compound & symmetry & system & experimental value & method & volume [Å³ per atom] \\
\hline
geikielite (TiMgO3) & R-3, rhombohedral & external pressure of 7.5 GPa & TiMgO3 (R-3) at ambient pressure: volume = 10.25 Å³/atom (diffraction) & PET-OMAD-S (machine-learned potential) & 9.8 \\
SnGe & F-43m & +1.6% biaxial strain in the (001) plane & - & r²SCAN+D3(BJ) & 28.8 \\